Within PBE, the (010) surface plane of FeNiB₂ (space group P2₁/m) (6.0 Å film) (remark: doubtful) is found to have an electron work function of 5.1 eV. A neutral gallium vacancy (V_{Ga}) (site 2 of 2) in ScGa₂AlO₆ (space group Cm) (30-atom cell) was studied in r2SCAN, where its M_tot per cell equals 3 Bohr magnetons and its maximum atom-resolved spin moment equals 0.443 Bohr magnetons. N substituting for O in Al2O3 (space group R-3) (1 in 24) was studied in mBJ, where its calculated E_LUMO − E_HOMO equals 4.162 eV. BiNbO₄ (space group I4₁/amd) was studied in PBEsol, where its static ε_r equals 88. Measurements on BiNbO4 (Pnna) find a static permittivity of 41.5 (ceramic, microwave, with 0.4 wt% B2O3 sintering aid, sintered 960 C). Within WC, Pt2Pb7Sn (space group Cm) is found to have a mean density of states in a window of roughly ±0.4 eV centred on E_F of 0.503 states/eV per atom. Within PBE, a neutral copper vacancy (V_{Cu}) in Ti₂CuAl (space group Pmmm) (32-atom cell, from the pure elements) (remark: doubtful: it includes the strain energy of another functional's geometry) is found to have a ΔE_f of 1.9 eV. The (100) surface plane of TiPtSi₂ (space group Pmn2₁) (6.0 Å film) was studied in LDA, where its mean density of states in a window of roughly ±0.2 eV centred on E_F equals 0.622 states/eV per atom. A neutral Cl vacancy (site 1 of 3) in Cs5RbCl6 (space group P-3m1) (36-atom cell) was studied in HSE06, where its calculated largest energy gap near the Fermi level equals 4.988 eV, its calculated E_LUMO − E_HOMO equals 0.485 eV and its maximum atom-resolved spin moment equals 0.018 Bohr magnetons. Within LDA, a sheet of In₃Ga₃Se₂Te₄ (space group Cm) (2 layers) (remark: doubtful) is found to have an ionization energy of 5.2 eV. Within GLLB-SC, a (010) film of CdHgZnTe3 (about 9 Å thick ({100} on the underlying tetragonal axes)) is found to have a calculated minimum direct band gap of 1.863 eV. Within PBEsol, CoAl (space group P6₃/mmc) is found to have a mean density of states in a window of roughly ±0.4 eV centred on E_F of 0.882 states/eV per atom, a spin polarization near E_F of -25.36 % and a maximum atom-resolved spin moment of 0.558 Bohr magnetons. Sr2Sb2BiP (space group Imma) was studied in MACE-MPA-0 (machine-learned potential), where its volume equals 33 Å³/atom. Within HSE06@PBE, zinc blende SiGe is found to have a calculated minimum direct band gap of 2.137 eV. B1 ScN was studied in r2SCAN+rVV10, where its incompressibility equals 215 GPa. As measured, it has a bulk modulus of 221 GPa (powder, synchrotron XRD in a diamond anvil cell to 53.9 GPa). Within PBEsol, the (010) surface plane of Fe₃NiSi₂ (space group Amm2) (7.8 Å film) is found to have a magnetization M of 1.0 μB/atom. Cd₈SSeTe₆ (space group Pmm2) was studied in revPBE, where its calculated largest energy gap near the Fermi level equals 0.544 eV and its calculated E_LUMO − E_HOMO equals 0.544 eV.